First-principles data

formula  space group  system  theory  remark  result  expt.
Ti₂Si₃C₃Sn₂  R3m, #160  -  SevenNet-0 (machine-learned potential)  -  E_f 0.3 eV/atom  -
2H-Ge  -  (0001) biaxial strain, ε = -1%  PET-OMat-S (machine-learned potential)  -  volume 24 A^3/atom  unstrained Ge (Fd-3m): volume 22.63 Å³/atom (diffraction)
Mn6ZrO8  R-3m  -  PBE+U  -  lattice constant a 6.413 Å; c-axis length 15.55 Å  -
BAlSb₂  P3m1, #156  -  r2SCAN meta-GGA  -  lowest zone-center optical phonon frequency (negative if imaginary) 57.20 cm^-1  -
zirconium titanium oxide (ZrTiO₄)  P4̄m2, #115  P = 10 GPa  TPSS  doubtful  electron effective mass 1.00 m_0  -
CrFeZnTl intermetallic  P4mm, #99  -  DFT (PBE)  not the ground state  magnetization M 1.4 μB per atom  -
Mg3CdZn2O6  Cm  +2% biaxial strain in the (001) plane, other dimensions held  SevenNet-0 (machine-learned potential)  -  strain energy per atom 7.739 meV per atom; average in-plane stress (σ_xx + σ_yy)/2 (tensile > 0) 4.603 GPa  -
c-BN  -  -  DFT (PBE)  -  volume 6 A^3/atom  volume 5.91 Å³/atom (diffraction)